At the r2SCAN level, hexagonal BaGaGe (space group P6_3/mmc) shows a net spin moment of 0.00 μB per atom.

According to r2SCAN, an isolated Pd solute atom in trigonal Mo2C (space group P-31m) has a solution enthalpy ΔH_sol of palladium of 1.23 eV, a dissolution energy of palladium at saturation of 1.34 eV and a change in supercell volume due to one Pd atom of 0.8 Å³.

At the r2SCAN level, V(Cu)^× in monoclinic K2Dy4Cu4S9 (space group C2/m) (remark: 4f moments left out) shows a change in total cell magnetization due to one vacancy of 0.00 μ_B.

At the an independent-particle absorption spectrum (r²SCAN, shifted to HSE06's gap) level, BaYCuS3 (space group Cmcm) (gap: HSE06, wavelength: 589, thickness: 500) shows a calculated optical absorption edge minus bandgap of 0.64 eV, a n at 589 nm of 2.54 and a birefringence Δn at 589 nm of 0.084.

As measured, Na2TeO3 (P21/c) has a volume of 14.67 Å³/atom (diffraction). At the r²SCAN+rVV10 level, monoclinic Na2TeO3 (space group P2_1/c) shows a mean atomic volume of 13.9 Å^3/atom.

In experiments on Zr3N4 (phase not stated), the density is 5.9 g/cm³. At the r2SCAN level, orthorhombic Zr3N4 (space group Pnma) shows a ρ_calc of 6.30 g/cc, a formation energy with respect to competing phases of -28 meV atom⁻¹ and a cohesion energy of 6.98 eV per atom.

According to the study of a defect in HSE06 (with r²SCAN's lattice and size correction), Ta on Ga's site in Lu3Ga5O12 (space group Ia-3d) has a deepest defect level from the nearest band edge (HSE06) of 0.68 eV.

According to r2SCAN, tetragonal LiSc2GaO (space group P4/mmm) has a ΔHf of -1.66 eV per atom.

At the r²SCAN+rVV10 level, orthorhombic LaY3Sb4 (space group Cmmm) shows a ρ_calc of 6.00 g/cc, a formation energy with respect to competing phases of 12 meV atom⁻¹, a cohesion energy of 4.98 eV per atom and a N(EF) of 0.10 per eV per atom.

According to r2SCAN, a (111)-oriented tetragonal Ta5Ge3 surface (space group I4/mcm) has a work function of 4.31 eV.

At the r2SCAN level, gamma-Pt2Zn11 (treated as non-magnetic) shows a ΔHf of -0.31 eV per atom.

According to r2SCAN, orthorhombic PtAg24Sn7 (space group Imm2) has a mean atomic volume of 18.5 Å^3/atom.

According to r2SCAN, a (103)-oriented tetragonal Ca3YIn4 surface (space group P4/mmm) has a surface energy σ of 0.84 J m-2.

At the r2SCAN level, rhombohedral Gd7MnSc8O16 (space group R-3m) shows a ΔHf of -2.96 eV per atom.

According to r²SCAN+rVV10, Sc2OsZn (space group P4/mmm) has a bulk elastic modulus of 115 GPa.

At the r²SCAN+rVV10 level, tetragonal SrAu2Ge2 (space group I4/mmm) shows a shear modulus μ of 32 GPa and a Young's modulus E of 85 GPa.